First-principles data

Within PBEsol, neutral antisite germanium on the tellurium sublattice (site 3 of 3) in monoclinic Ge4STe3 (Pm) (32-atom cell, from the pure elements) (remark: doubtful) is found to have an energy of formation of 1.3 eV. Within r2SCAN+rVV10, a free-standing 2D crystal of 3R-tungsten(IV) sulfide (R3m) (1 layer) is found to have an electron affinity of 3.8 eV. Ba2Pd4Bi3As (I4mm) was studied in rVV10 (remark: doubtful: it includes the strain energy of another functional's geometry), where its alloy formation enthalpy from the P4/mmm parent compounds BaPd2As2 and BaPd2Bi2 equals 16.16 meV atom⁻¹. Within HSEsol, rhombohedral Pb5S3SeTe (R3m) is found to have a calculated smallest valence-to-conduction band gap at the same k-point of 0.665 eV. Within r2SCAN, an iron dopant on a gallium site (site 3 of 3) in trigonal Ga3InN4 (P3m1) (1 in 12) (remark: doubtful: it includes the strain energy of another functional's geometry) is found to have a ΔE_sub of 1.5 eV. Within r2SCAN, hexagonal ClHPb (P6_3/mmc) is found to have a density of electronic states g(E) within roughly 0.4 eV on either side of the Fermi level of 0.079 states/eV per atom. The (11-20) surface of Hg5SSe4 (R3m) (8.6 Å film) was studied in r2SCAN (remark: doubtful: it includes the strain energy of another functional's geometry), where its surface energy equals 0.2 J/m^2. Within PET-MAD-S 1.6 (machine-learned potential), Ta2NbC3 (Immm) is found to have a Hill-averaged shear modulus G_H of 137.8 GPa and a modulus of elasticity (Hill average) of 347.9 GPa. Within r2SCAN, the (11-20) surface of trigonal As2BGa2Sb (P3m1) (9.7 Å film) is found to have an average nearest-neighbor distance ⟨d_NN⟩ of 2.273 Å, a slab thickness between the outermost nuclei of 8.495 Å and a shortest nearest-neighbor distance of 2.006 Å. Within PBEsol, neutral antisite manganese on the bismuth sublattice (6-fold site) in triclinic Bi2MnSe4 (P-1) (28-atom cell, from the pure elements) (remark: not the ground state) is found to have an energy of formation of 0.5 eV. Within MACE-MPA-0 (machine-learned potential), the (11-20) surface of hexagonal molybdenum mononitride (MoN) (P6_3/mmc) (5.7 Å film) is found to have a surface energy of 1.9 J/m^2. A scandium dopant on a titanium site in trigonal PtSe4Ti (P-3m1) (1 in 4) was studied in r2SCAN+rVV10 (remark: doubtful: it includes the strain energy of another functional's geometry), where its ΔE_sub equals -1.1 eV. The (10-11) surface of trigonal tellurium (P3_221) (14.8 Å film) was studied in PET-MAD-S 1.6 (machine-learned potential), where its surface energy equals 0.3 J/m^2. Within PET-OMat-S (machine-learned potential), orthorhombic NiPt4Y (Cmmm) is found to have a V/N of 17 Å3/atom. Within PET-OMat-S (machine-learned potential), the (11-20) surface of trigonal CNNbW (P3m1) (7.3 Å film) is found to have a surface energy of 3.0 J/m^2. orthorhombic CoMgO5Zn3 (Imm2) was studied in PBE, where its crystallographic density D_x equals 5.989 g/cm^3, its average nearest-neighbor distance ⟨d_NN⟩ equals 2.139 Å, its a-axis lattice constant equals 3.027 Å, its cell length b equals 4.308 Å, its unit-cell edge length c equals 15.28 Å and its average distance from Zn to its 6 nearest neighbors equals 2.161 Å. A free-standing 2D crystal of trigonal AsBrPt (P3m1) (3 layers) was studied in PBE+D3(BJ) (remark: doubtful), where its ionization potential (IP) equals 4.2 eV. The (1 1 0) surface of tetragonal Al2CuNi (P4/mmm) (10.2 Å film) was studied in PBE, where its density of electronic states g(E) within roughly 0.2 eV on either side of the Fermi level equals 0.355 states/eV per atom. rhombohedral Bi2STe2 (R-3m) was studied in MACE-MPA-0+D3(BJ) (machine-learned potential), where its V/N equals 31 Å3/atom. Measurements on it find a volume of 32.48 Å³/atom (diffraction). Within PBEsol, a palladium dopant on a cobalt site (next to 4 Si and 4 V) in trigonal Co3Si4V2 (P-3m1) (16.7% Pd) is found to have an a-axis lattice constant of 3.784 Å, a unit-cell edge length c of 9.704 Å, an average distance from the dopant site to its 8 nearest neighbors of 2.472 Å and a ΔV/V (per-atom volumes) of 3.300 %. Within PBE+D3(BJ), a lead dopant on an indium site in trigonal Ga3InS2Se2 (P3m1) (1 in 4) (remark: doubtful: the moment doesn't fit the electron count, so bands are partly filled on this k-mesh) is found to have a total magnetization of the cell of 0.556 μ_B and a maximum local spin moment of 0.085 μ_B. The (11-20) surface of rhombohedral germanium(II) selenide (15.7 Å film) was studied in LDA, where its calculated E_g equals 0.6 eV. As measured, bulk GeSe (Pnma) has a band gap of 1.0 eV (single crystal, optical absorption). tetragonal BiBr3GaLa2 (P4/mmm) was studied in r2SCAN, where its V/N equals 34 Å3/atom. monoclinic Se2SnTe2Ti (Pm) was studied in r2SCAN+D3(BJ) (remark: doubtful), where its density of electronic states g(E) within roughly 0.2 eV on either side of the Fermi level equals 0.251 states/eV per atom.